formula, symmetry, system, method, result, experiment
ordered W0.5Mo0.5S2, "P-6m2, hexagonal", "Nb replacing Mo, 1-in-4 doping, with +2% equibiaxial strain parallel to (0001)", PBE+D3(BJ), "unit-cell parameter a 3.213 angstrom; lattice parameter c 11.93 angstrom; ⟨d_NN⟩ (dopant site, 6-fold coordination) 2.439 angstrom; relative change in volume per atom -0.807 %", -
ordered Cd0.5Zn0.5O, "P3m1, trigonal", -, GGA-PBEsol, unit-cell parameter a 3.369 angstrom; lattice parameter c 5.615 angstrom; mass per unit volume 6.311 g/cm3; average distance from each atom to its closest neighbor 2.013 angstrom; average bond length from Cd to its 4 closest atoms 2.160 angstrom, -
Si5CGe4, I-4m2, -, GGA-PBE, unit-cell parameter a 3.775 angstrom; lattice parameter c 26.90 angstrom, -
LiTi2O4, "I4_1/amd, tetragonal", -, GGA-PBEsol, unit-cell parameter a 5.908 angstrom; lattice parameter c 8.355 angstrom, -
Mo, -, -, r²SCAN, unit-cell parameter a 3.150 angstrom; mass per unit volume 10.20 g/cm3; average distance from each atom to its closest neighbor 2.728 angstrom; minimum interatomic distance 2.728 angstrom, "a = 3.147 Å (bcc, powder, 298 K, filings annealed 1000 C for 3 h), density 10.2 g/cm³ (bc cubic, 293 K)"
WMoSe4, P-3m1, "Bi substituting for W, 25% Bi", PBE+D3(BJ), "unit-cell parameter a 3.305 angstrom; lattice parameter c 25.86 angstrom; ⟨d_NN⟩ (dopant site, 6-fold coordination) 2.918 angstrom; relative change in volume per atom 3.279 %", -
Ca2ZnGe3H2, "Pm, monoclinic", -, GGA-PBE, unit-cell parameter a 4.775 angstrom; cell length b 4.160 angstrom; lattice parameter c 7.197 angstrom, -
Mg3CdZn2O6, P3m1, "N substituting for O (site 2 of 6), 4.17% N", GGA-PBEsol, "unit-cell parameter a 3.045 angstrom; lattice parameter c 15.06 angstrom; ⟨d_NN⟩ (dopant site, 6-fold coordination) 2.125 angstrom; relative change in volume per atom 0.287 %", -
YCoGa5, P4/mmm, -, GGA-PBE, unit-cell parameter a 4.229 angstrom; lattice parameter c 6.841 angstrom, "a = 4.213, c = 6.793 Å (HoCoGa5-type tetragonal, single crystal, 296 K, single-crystal X-ray diffraction)"
TiC, "R-3m, rhombohedral", with +3% equibiaxial strain applied parallel to (111), GGA-PBEsol, unit-cell parameter a 3.128 angstrom; lattice parameter c 7.298 angstrom, -
scheelite LaNbO4, -, "Ti replacing Nb, 1 in every 4 substituted", GGA-PBE, "unit-cell parameter a 5.415 angstrom; lattice parameter c 11.75 angstrom; ⟨d_NN⟩ (dopant site, 4-fold coordination) 1.852 angstrom; relative change in volume per atom -0.604 %", -
ordered Sc0.8Al0.2N, "I4/m, tetragonal", -, GGA-PBEsol, unit-cell parameter a 6.938 angstrom; lattice parameter c 4.422 angstrom; mass per unit volume 4.319 g/cm3; average distance from each atom to its closest neighbor 2.154 angstrom; minimum interatomic distance 2.128 angstrom, -